Task: estimate the DFT-r2SCAN result for Ti3HfN4 (space group I4/mmm).
Answer: atomic volume 10.1 Å^3/atom

Q: What does DFT-HSE06 give for ScCsS2 (space group P63/mmc) (ε_[1-100] = -4.5%, uniaxial) (remark: without LO-TO splitting)?
A: The top zone-centre optical mode is 384 cm-1.

As measured, CuKSe (P63/mmc) has a volume of 24.06 Å³/atom (diffraction).
Q: What does DFT-HSE06 give for CuKSe (space group Cmcm)?
A: The atomic volume is 28.7 Å^3/atom.

Task: estimate the PET-OMat-S (machine-learned potential) result for GaTi4GeN2 (space group P-6m2).
Answer: enthalpy of formation -1.23 eV/atom

Task: estimate the DFT-PBEsol result for InScN (space group R-3m).
Answer: basal-plane ρλ 14.37 10⁻¹⁶ Ω m², ρλ along the c-axis 23.49 10⁻¹⁶ Ω m², Poisson's ratio (Voigt–Reuss–Hill average) 0.397, isotropic aggregate VP 3.803 km s⁻¹, aggregate shear-wave velocity VS 1.572 km s⁻¹ and Debye temperature from elastic wave velocities 199.3 K

Q: What does DFT-PBEsol give for Al2AsSb (space group P-4m2) (ε_[110] = -1%, uniaxial)?
A: The atomic volume is 25.8 Å^3/atom.

Q: What does DFT-r2SCAN give for AgLaMg2 (space group F-43m)?
A: The stiffness matrix element C44 is 23.88 GPa, the Poisson's ratio (Voigt–Reuss–Hill average) is 0.318, the isotropic aggregate VP is 3.875 km s⁻¹, the aggregate shear-wave velocity VS is 2.002 km s⁻¹ and the Debye temperature from elastic wave velocities is 229.9 K.

Task: estimate the optB86b-vdW result for ZnAuMg (space group Imma).
Answer: enthalpy of formation -0.35 eV/atom

Q: What does DFT (LDA) give for Na2ZrBr6 (space group Fm-3m)?
A: The electron band mass is 1.26 m_e.

Task: estimate the DFT-r2SCAN result for Sn2Se3S (space group Fmm2) (remark: without LO-TO splitting).
Answer: top zone-centre optical mode 359 cm-1

Task: estimate the r²SCAN+D3(BJ) result for Cu2VTeS3 (space group Cm) (+0.75% biaxial strain in the (001) plane).
Answer: atomic volume 21.9 Å^3/atom

Q: What does PBEsol+DMFT give for W2MoTa (space group Fm-3m) (in the unit cell of TaNbW2)?
A: The maximum long-time d-shell magnetic moment in the paramagnetic phase is 0.061 μB, the largest instantaneous d-shell magnetic moment is 1.737 μB and the effective mass enhancement is 1.023.

Task: estimate the r²SCAN+SOC result for Ti4MoV3C4 (space group R3m).
Answer: DOS within ~0.4 eV of EF 0.774 states/eV per atom

Q: What does DFT-r2SCAN give for Si2CGe (space group P63mc) (-2.25% (0001) biaxial strain, out-of-plane dimension fixed)?
A: The calculated Eg is 0.00 eV.

Q: What does PET-OMat-S (machine-learned potential) give for tetragonal silver cadmium iodide (space group I-42m) (+2.4% (100) biaxial strain, out-of-plane dimension fixed) (remark: without LO-TO splitting)?
A: The top zone-centre optical mode is 128 cm-1.

Experiment gives MgSnO3 (phase not stated) an optical gap of 3.38 eV (film, direct allowed, spray-deposited from 1:1 Mg:Sn solution, annealed at 500 C, Tauc plot).
Q: What does rVV10 give for magnesium metastannate (space group P21/m)?
A: The calculated Eg is 1.31 eV.